Calculated properties

At the HSE06+D3 level, N (R-3c) (at 1 GPa) (remark: doubtful: the pseudopotential, basis or grid may have caused an error) shows a volume of 18 Å³/atom. At the DFT (r2SCAN) level, intermetallic Ti3MoAl2 (Cmmm) (at the lattice parameters of Ti3MoGa2) shows a mean distance to the nearest neighbour of 2.701 Å and a mean distance from the Al site to its 14 nearest neighbours of 2.922 Å. According to DFT (r2SCAN), Ag4CuAuV2Te8 (I-4m2) has a volume of 31 Å³/atom. According to DFT (PBEsol), calcium nickel oxide (Ca2Ni2O5) (P4/mmm) has a density of states within about 0.2 eV of the Fermi level of 0.651 states/eV per atom, a shear modulus (Hill average) of 45.05 GPa, a Young's modulus (Hill average) of 123.0 GPa, an elastic constant C11 of 254.1 GPa, an elastic constant C12 of 197.6 GPa and an elastic constant C13 of 83.46 GPa. According to DFT (LDA), Ge (Pm-3n) has a theoretical band gap of 0.0 eV. At the DFT (PBEsol) level, vanadium cobalt germanide (VCoGe) (P63mc) (remark: without LO-TO splitting) shows a top optical phonon of 316 cm-1. At the PET-OMAD-S (machine-learned potential) level, YPd4Cu2Ga (R-3m) shows an energy of formation of -0.5 eV/atom. According to MS0, Mo2GaC (P-6m2) (+0.75% shear strain between [1-100] and [11-20]) (remark: doubtful: the average over energy may be far from the value at the Fermi level itself, and can even change the other way) has a density of states within about 0.2 eV of the Fermi level of 0.537 states/eV per atom. According to SevenNet-0 (machine-learned potential), intermetallic RuIn3 (P42/mnm) has a volume of 23 Å³/atom. At the HSE12s level, intermetallic Zr2Cu3AgSn4 (C222) shows a density of states within about 0.2 eV of the Fermi level of 0.313 states/eV per atom. At the HSE06+D3 level, PoBiBr (P3m1) (+3% [11-20] uniaxial strain, lateral dimensions fixed) shows a mean distance to the nearest neighbour of 3.101 Å, a shortest distance from Bi to its first shell of neighbours of 3.084 Å and a longest distance from Bi to its first shell of neighbours of 3.143 Å. At the hybrid DFT (HSE06) level, lead tin beryllium selenide (PbSnBeSe3) (I4mm) shows a theoretical band gap of 0.3 eV. According to DFT (r2SCAN), zirconium palladium nickel silicide (ZrPd2NiSi4) (Pm) has a volume of 15 Å³/atom. According to MACE-MPA-0 (machine-learned potential), Ag3PO4 (P-43m) has an energy of formation of -1.2 eV/atom. As measured, Ag3PO4 (cubic, P-43n) has a formation enthalpy of -990 kJ/mol, or -1.28 eV/atom (298 K). According to hybrid DFT (HSE06), full-Heusler Cu2MnSn (up-up-down-down spin configuration) has a net moment of 0.0 μB/atom. Experiment gives Cu2MnSn (Fm-3m) a saturation moment per atom of 1.02 μB (printed as average moment per Mn atom). At the SevenNet-0+D3(BJ) (machine-learned potential) level, GaSCl (Amm2) (remark: doubtful: it relaxed to a cell whose proportions differ from the given one's by over 8%) shows a volume of 24 Å³/atom. At the TM level, FrKGaAgCl6 (F-43m) (at the lattice parameters of FrKScAgCl6) shows a median energy of the optical transitions of 8.331 eV. According to GFN1-xTB (tight binding), In2PAs (R-3m) (remark: without LO-TO splitting) has a top optical phonon of 375 cm-1. According to OFR2, intermetallic Ni2Pd8Ga (C2/m) (ferromagnetic) (remark: doubtful: it includes the strain energy of another functional's geometry) has an energy of formation of -0.1 eV/atom. According to DFT (PBEsol), Ti4AlN4 (I4/m) (remark: without LO-TO splitting) has a top optical phonon of 616 cm-1. At the DFT (r2SCAN) level, Zr4Pt4SnGeSi2 (Pm) (under uniaxial strain of -1.2% in the [001] direction) shows a volume of 20 Å³/atom. At the PET-OMat-S (machine-learned potential) level, Ti4Mn (I4/m) shows a lowest optical phonon at the zone centre (negative if imaginary) of 70.56 cm⁻¹. According to PET-OMat-S (machine-learned potential), cobalt platinum nickel silicide (Co2PtNiSi2) (P-4m2) has a volume of 13 Å³/atom. At the optB88-vdW level, vanadium indium aluminum carbide (V4InAlC2) (P-6m2) shows a theoretical band gap of 0.0 eV. According to rVV10, C14H12Br4 (P-1) (remark: doubtful) has a hole mass (harmonic mean over directions) of 1.631 m_e. According to mBEEF, intermetallic LaAu2ZnSn (P4/nmm) has a theoretical band gap of 0.0 eV. According to DFT (PBEsol), intermetallic Ru3Ni2Cu (P4mm) has a theoretical band gap of 0.0 eV. At the DFT (PBEsol) level, intermetallic AuNiGa2 (P3m1) (remark: doubtful) shows a mean Fermi velocity of 6.274 10⁵ m/s. At the DFT (LDA) level, intermetallic YCoAlGa (Cmc21) shows a density of states within about 0.2 eV of the Fermi level of 0.757 states/eV per atom. At the WC level, Pd5AuAgIn5 (Cm) (+0.5% biaxial strain in the (100) plane) shows a density of states within about 0.4 eV of the Fermi level of 0.385 states/eV per atom. At the DFT (PBEsol) level, rock-salt YS shows a density of 4.938 g/cm³, a mean distance to the nearest neighbour of 2.730 Å, a lattice constant a of 5.460 Å and a mean distance from the Y site to its 6 nearest neighbours of 2.730 Å. As measured, it has a density of 4.95 g/cm³ (cubic, theoretical density) and a = 5.489 Å (powder X-ray diffraction). At the DFT (PBEsol) level, intermetallic Cu2Au3Sn (Cmmm) shows a bulk modulus of 141 GPa.